Calculated properties

PET-OMAD-S (machine-learned potential) run on Mg6Zn2Te7Se [Imm2] finished: E_f = -0.7 eV/atom
GGA-PBE run on Pt2Al3 [P-3m1, trigonal], substitutional nickel impurity at the platinum site, 1-in-12 replacement finished: substitutional energy = 1.1 eV
GGA-PBEsol run on InGa3C3 [P-6m2, hexagonal], (11-20) face, film 5.2 angstroms in thickness finished: DOS within ~0.2 eV of EF = 0.431 states/eV per atom
PBEsol0 run on wurtzite germanium carbide, substitutional cobalt impurity at the germanium site, 1-in-24 replacement (remark: doubtful) finished: theoretical largest Eg near the Fermi energy = 1.483 eV
PBE+D3(BJ) run on SnO (stannous oxide) [Pmn2_1, orthorhombic], atomically thin sheet, 3L finished: conduction band minimum below the vacuum level = 3.3 eV [observed: SnO (P4/nmm): electron affinity = 3.8 eV (printed film about 4 nm thick, UPS)]
HSE06@PBE run on InGaAlAs3, slab cut parallel to the (11-20) plane, with a thickness of about 8 Å, orientation given in the ordered crystal's own axes finished: theoretical smallest direct gap = 2.007 eV
PBE0 run on HfSSe [P-3m1, trigonal], neutral sulfur vacancy, supercell size: 24 atoms finished: max. atomic spin moment ms = 0.007 μB
GGA-PBE run on Li2CoTiO4 [C2/m, monoclinic], (010) face, film 7.4 angstroms in thickness finished: work function = 4.4 eV
PBE+U run on Sr2SbVO6 [Fm-3m, cubic] (remark: doubtful) finished: DOS within ~0.4 eV of EF = 0.314 states/eV per atom, spin polarisation near the Fermi level = 100 %
GGA-PBE run on Zr2CN [P4/mmm] finished: DOS within ~0.4 eV of EF = 0.246 states/eV per atom
BLYP run on CuInAlO4 [R3m, rhombohedral], neutral aluminum-on-copper antisite defect, supercell size: 28 atoms (remark: doubtful) finished: DOS within ~0.4 eV of EF = 0.233 states/eV per atom, spin polarisation near the Fermi level = -78.17 %
RPBE+D3 run on Bi4Te3Se3, neutral tellurium-on-selenium antisite defect (3-fold site) in a sheet, supercell size: 20 atoms finished: theoretical largest Eg near the Fermi energy = 0.949 eV, theoretical energy of the lowest unoccupied state relative to the highest occupied state = 0.949 eV
GGA-PBEsol run on CaYAsS [P4/mmm, tetragonal], (110) face, film 5.7 angstroms in thickness finished: surface energy = 0.6 J/m2
r2SCAN+rVV10 run on Fe [Fm-3m], (110) surface, 10.8 Å film (remark: doubtful: it includes the strain energy of another functional's geometry) finished: surface energy = 3.8 J/m2 [observed: Fe (Im-3m): mean surface energy = 1.95 J/m²]
GGA-PBEsol run on GaAlAs2 [P3m1, trigonal], (11-20) face, film 10.0 angstroms in thickness finished: ionization potential (IP) = 5.3 eV
GGA-PBE run on Ru2IrNi2Al5 [P4mm, tetragonal] (remark: doubtful: it includes the strain energy of another functional's geometry) finished: E_f = -0.7 eV/atom
SevenNet-0 (machine-learned potential) run on InBAl2Sb4 [Pmm2, orthorhombic] finished: mean atomic volume = 28 Å^3/atom
revPBE+D3(BJ) run on BiSbSeTe2 [R3m, rhombohedral], atomically thin sheet, 3L finished: theoretical Eg = 0.3 eV
MS2 run on PbSbAsO6 [P312, trigonal] (remark: doubtful: it includes the strain energy of another functional's geometry) finished: energy of mixing ΔE_mix (reference states: PbAs2O6 and PbSb2O6, both in space group P-31m) = 13.32 meV/atom
GGA-PBE run on SrRuO3 (SRO) [Pnma, orthorhombic], (001) face, film 11.1 angstroms in thickness finished: surface energy = 1.1 J/m2
GGA-PBEsol run on Heusler MnNi2Sn [Fm-3m], (110) surface, 6.3 Å film finished: net magnetization = 1.1 μB per atom
r2SCAN meta-GGA run on sillimanite (Al2SiO5) [Pnma, orthorhombic], substitutional yttrium impurity at the aluminum site (6-fold site), 1-in-8 replacement finished: theoretical largest Eg near the Fermi energy = 5.579 eV, theoretical energy of the lowest unoccupied state relative to the highest occupied state = 5.579 eV [observed: undoped Al2SiO5 (Pnma): band gap = 9.1 eV (single crystal, XPS valence edge plus core-level electron energy loss onset)]
GGA-PBE run on TiGe2O6 [C2, monoclinic], (001) face, film 11.7 angstroms in thickness finished: conduction band minimum below the vacuum level = 4.2 eV
GGA-PBEsol run on InGaZnO4 (IGZO) [R3m, rhombohedral], substitutional mercury impurity at the gallium site, 1-in-4 replacement finished: substitutional energy = 5.6 eV